Compound & Space group & observed & Functional & Remark & Result \\
\hline
trigonal SiGe & P3m1, No. 156 & - & DFT-PBEsol & - & atomic volume 21.3 Å3/atom \\
orthorhombic SnGeSi$_2$O$_8$ & Cmm2, No. 35 & - & DFT-PBEsol & - & E$_{form}$ -2.18 eV atom⁻¹ \\
ZrRuNiAl & F-43m & - & DFT-HSE06 & - & lowest zone-center optical phonon frequency (negative if imaginary) 173.9 cm⁻¹ \\
trigonal sulfur & P3$_2$21, No. 154 & S (Fddd): highest zone-centre phonon 476.8 cm⁻¹ (vibrational spectroscopy below 20 K) & rVV10 & doubtful: it relaxed to a cell whose proportions differ from the given one's by over 8%; without LO-TO splitting & highest Γ-point phonon frequency 472 cm⁻¹ \\